First-principles data

MnGdO3 (Pnma, no. 62)
functional: r2SCANh
spin moment per Gd atom: 6.87 μ_B
spin moment per Mn atom: 3.30 μ_B

TbMnO3 (Pnma)
functional: r2SCANh
remark: 4f levels left out
calculated minimum direct band gap: 2.37 eV
measured: smallest direct gap 1.7 eV (single crystal, 295 K, ellipsometry)

CuInTe2 (I-42d)
functional: r2SCAN+D3
v_L: 3.66 km s⁻¹
transverse sound velocity: 1.91 km s⁻¹
Debye temperature T_D: 203 K
measured: longitudinal speed of sound 3.52 km/s (at room temperature, by ultrasonic pulse-echo, on a polycrystal), transverse speed of sound 1.853 km/s (polycrystal, 295 K, ultrasonic pulse-echo), Debye temperature 195 K (chalcopyrite)

Sn2RbBr5 (I4/mcm, no. 140)
functional: vdW-DF3-opt2
cell volume per atom: 31.2 Å3/atom

rocksalt PbS
functional: optB86b-vdW
bulk modulus B_0: 58 GPa
measured: bulk modulus 52.88 GPa (galena, 298 K)

InYBa2Se5 (Cmc21, no. 36), on the r2SCAN+rVV10 structure
functional: QSGW with the vertex
calculated minimum direct band gap: 2.75 eV
measured: band gap 2.31 eV (powder, diffuse reflectance)

alpha-InCl (P213)
functional: PBE+D3
ΔE_f: -0.92 eV/atom
measured: formation enthalpy -186.2 kJ/mol, or -0.9649 eV/atom (cubic, 298 K)

bismuthinite (Bi2S3) (Pnma, no. 62)
functional: r2SCAN-L
cell length a: 11.620 Å
b: 4.007 Å
cell parameter along the c axis: 11.182 Å
measured: a = 11.345, b = 3.994, c = 11.193 Å (diffraction, on the paper's own axes)

Magnéli phase V5O9 (P-1, no. 2)
functional: DFT (r2SCAN)
spin moment per V atom: 1.29 μ_B

ReCl3 (R-3m, no. 166)
functional: r2SCAN+rVV10
cell volume per atom: 25.5 Å3/atom
measured: volume 26.13 Å³/atom (diffraction)

Nb3Br8 (R-3m)
functional: r2SCAN+D3
remark: the highest of several in any direction; with HSE06's ε∞
ω_LO(q → 0): 302 cm⁻¹

gray As (R-3m, no. 166)
functional: B3LYP
remark: it relaxed far from the starting structure
calculated bandgap: 2.77 eV
measured: As (Cmce): band gap 0.29 eV (quoted from a scanning tunnelling study)

Sn3ZnCs2Se8 (P212121, no. 19), on the r2SCAN+rVV10 structure
functional: r2SCAN0
calculated bandgap: 2.88 eV
measured: band gap 2.12 eV (orthorhombic)

Ni2SiO4 (Fd-3m)
functional: r2SCAN+U
cell length a: 8.057 Å
measured: a = 8.02 Å (spinel, high-pressure form)

Ga3CuK2Se6 (C2/c, no. 15), on the r2SCAN+rVV10 structure
functional: LC-ωPBE
calculated bandgap: 7.03 eV

Au2V (Cmcm, no. 63)
functional: vdW-DF-cx
ΔE_f: -0.04 eV/atom